First-principles data

crystal  space group  case  theory  remark  result  expt.
Se4IBr  P1, triclinic  -  rev-vdW-DF2  -  energy of formation 0.0 eV per atom  -
Fe2Sn3S6  P31m, trigonal  -  r²SCAN  -  energy of formation -0.4 eV per atom  -
MgVO2  R-3m, rhombohedral  -  r²SCAN  -  density 4.67 g/cm³; energy above competing phases 10 meV/atom; cohesive energy 5.62 eV/atom  -
SrCaRu4As4  P4/mmm, tetragonal  -  r²SCAN  -  bulk modulus 90 GPa  -
Na3MgSbTe  R3m, rhombohedral  -  an optimally tuned hybrid (PBE-based, with a spin-orbit correction)  -  calculated excess of the least direct gap over the band gap, by the optimally tuned hybrid 0.00 eV  -
Cs2HgMnCl6  R-3m  -  r²SCAN  -  volume 29 Å³ per atom  -
Tl2Ag2SnTe4  P2/c, monoclinic  -  r2SCAN+rVV10  -  bulk modulus 28 GPa  -
FeF2  I-42d, tetragonal  -  r2SCAN+U  -  density 3.46 g/cm³; energy above competing phases 258 meV/atom  FeF2 (rutile, P42/mnm): density 4.28 g/cm³
CaNi2Si3  P4mm  -  r²SCAN  -  volume 15 Å³ per atom  -
Fr2CdNiF6  R-3m, rhombohedral  -  r2SCAN+U  -  energy of formation -2.6 eV per atom  -
HgIn(CO3)2  R-3, rhombohedral  -  r²SCAN  -  energy of formation -1.3 eV per atom  -
Tl2HgTe2  I-42d  -  r2SCAN+rVV10  -  net moment 0.0 μB per atom  -
Ti7Al  P-6m2  -  r²SCAN  -  volume 17 Å³ per atom  -
Cs2GdAlO4  I-4, tetragonal  -  r²SCAN  -  volume 20 Å³ per atom  -
Ca2Ni3Ru3B4  P6/mmm, hexagonal  -  r²SCAN  -  density 6.89 g/cm³; cohesive energy 5.46 eV/atom; states at Fermi level 0.34 per eV per atom  -
Ba2CrF6  P21/c, monoclinic  -  r2SCAN+U  the magnetic order is undecided  largest atomic moment 3.08 μB; magnetisation 0.30 T; lead of parallel spins over the best other order -0.1 meV per magnetic atom  -
CsO  I4/mmm  -  r2SCAN+U  -  calculated least direct gap 1.90 eV  -
Rb2Mn3Cl12  P-4  -  GGA-PBE  -  net moment 0.7 μB per atom  -
Ga-jadeite (NaGaSi2O6)  -  -  GGA-PBE  -  density 3.73 g/cm³; energy above competing phases 20 meV/atom; cohesive energy 5.58 eV/atom  -
LiAlSe2  P212121, orthorhombic  -  r²SCAN  -  volume 24 Å³ per atom  -
YAlF6  Fm-3m, cubic  -  PBE0  -  energy of formation -4.0 eV per atom  -
CrBe2C2  P63/mmc, hexagonal  no spin  r²SCAN  -  volume 7 Å³ per atom  -
SbICl8  Cm, monoclinic  -  r2SCAN+D4  -  volume 31 Å³ per atom  SbICl8 (P41): volume 29.48 Å³/atom (diffraction)
ScTaFe4  F-43m, cubic  -  GGA-PBE  -  volume 14 Å³ per atom  -